DFT results

## ReCuO$_4$ (Pnma, orthorhombic)
r2SCAN+U+rVV10 results
atomic volume: 13.7 Å^3/atom

## GaZr (Cmcm, orthorhombic)
r2SCAN results
atomic volume: 19.2 Å^3/atom
experimental value: GaZr (I41/amd): volume = 19.20 Å³/atom (diffraction)

## AlReO4 (C2/m)
r2SCANh results
theoretical lowest direct bandgap: 0.60 eV
mass density: 7.94 g cm⁻³
decomposition energy (negative if stable): -5 meV atom⁻¹

## Sb$_4$TeSe$_5$ (P2$_1$/c, monoclinic)
r2SCAN+rVV10 results
mass density: 5.69 g cm⁻³
decomposition energy (negative if stable): 16 meV atom⁻¹
cohesive energy per atom: 2.95 eV/atom